Q: What does HSE06 hybrid DFT give for LiCaBO$_3$ (P-6, No. 174)?
A: The theoretical smallest direct gap is 6.11 eV.

Task: estimate the r2SCAN meta-GGA result for BaP$_2$N$_4$ (Ama2, No. 40).
Answer: theoretical smallest direct gap 4.12 eV

Task: estimate the HSEsol result for RbHgAuI$_6$ (I-4m2, No. 119).
Answer: theoretical smallest direct gap 1.53 eV, D$_{calc}$ 4.74 g/cm3 and E$_{compound}$ − E$_{competing}$ phases 81 meV atom⁻¹

Q: What does r2SCAN+U give for LiYVO4 (Pnma)?
A: The theoretical smallest direct gap is 1.49 eV.

Q: What does r2SCAN meta-GGA give for BaAg$_2$O$_2$ (I4$_1$/amd, No. 141)?
A: The theoretical smallest direct gap is 2.17 eV.

Q: What does HSE06 hybrid DFT give for Cs$_2$SrCaBi$_2$ (P-4m2, No. 115)?
A: The theoretical smallest direct gap is 1.64 eV.

Task: estimate the r2SCANh result for Cu$_6$B$_{24}$S$_{13}$ (F23, No. 196).
Answer: theoretical smallest direct gap 2.52 eV, D$_{calc}$ 2.98 g/cm3 and E$_{compound}$ − E$_{competing}$ phases -38 meV atom⁻¹

Task: estimate the HSE06 hybrid DFT result for Cu$_2$InAlTe$_4$ (I-4, No. 82).
Answer: theoretical smallest direct gap 1.55 eV

Q: What does r2SCAN+rVV10 give for TlCu(SO$_4$)(OH) (P2$_1$/m, No. 11)?
A: The theoretical smallest direct gap is 1.62 eV.

Task: estimate the r2SCANh result for Lu$_2$ZnHfO$_6$ (Pna2$_1$, No. 33).
Answer: theoretical smallest direct gap 5.08 eV, bandgap calculated with spin–orbit coupling (SOC) 5.04 eV, D$_{calc}$ 9.29 g/cm3 and E$_{compound}$ − E$_{competing}$ phases 27 meV atom⁻¹

Task: estimate the HSE06 hybrid DFT result for Tl$_3$AlTe$_3$ (P-1, No. 2).
Answer: theoretical smallest direct gap 1.62 eV

Task: estimate the HSE06 hybrid DFT result for TiIF$_3$ (P4/nmm, No. 129).
Answer: theoretical smallest direct gap 1.06 eV

Task: estimate the HSE06 hybrid DFT result for ScInTe3 (Fddd).
Answer: theoretical smallest direct gap 0.82 eV

Q: What does HSE06 hybrid DFT give for PmSmN$_2$ (R-3m, No. 166) (remark: 4f levels left out)?
A: The theoretical smallest direct gap is 0.76 eV.

Task: estimate the DFT (PBE) result for KNaNiH$_6$ (F-43m, No. 216).
Answer: theoretical smallest direct gap 3.23 eV

Q: What does HSE06 hybrid DFT give for PtSnBr6 (P1)?
A: The theoretical smallest direct gap is 1.74 eV.

Task: estimate the rev-vdW-DF2 result for HgIBr (Pnma, No. 62).
Answer: theoretical smallest direct gap 1.76 eV
In experiments on HgIBr (alloy, Cmc21), the band gap is 2.7 eV (approximate absorption edge from UV-vis diffuse reflectance).

Q: What does r2SCAN meta-GGA give for KLa$_2$NbO$_6$ (P2$_1$/c, No. 14)?
A: The theoretical smallest direct gap is 4.19 eV.

Q: What does r2SCAN meta-GGA give for KSc(SO$_4$)$_2$ (P-3, No. 147)?
A: The theoretical smallest direct gap is 5.29 eV.

Q: What does HSEsol give for NaGaTe2 (I-42d)?
A: The theoretical smallest direct gap is 2.34 eV, the D$_{calc}$ is 4.38 g/cm3 and the E$_{compound}$ − E$_{competing}$ phases is 16 meV atom⁻¹.

Task: estimate the HSE06 hybrid DFT result for KHAs$_2$O$_6$ (P1, No. 1).
Answer: theoretical smallest direct gap 5.41 eV, D$_{calc}$ 2.81 g/cm3 and E$_{compound}$ − E$_{competing}$ phases 56 meV atom⁻¹

Task: estimate the HSE06 hybrid DFT result for Ga$_3$IrSe$_3$ (Pmn2$_1$, No. 31).
Answer: theoretical smallest direct gap 1.96 eV

Q: What does HSE06 hybrid DFT give for Cs$_3$Ba$_2$Pa$_3$O$_{11}$ (P4/mmm, No. 123)?
A: The theoretical smallest direct gap is 3.84 eV.

Task: estimate the r2SCAN+D4 result for Hf(TeO$_3$)F$_2$ (P-1, No. 2).
Answer: theoretical smallest direct gap 4.58 eV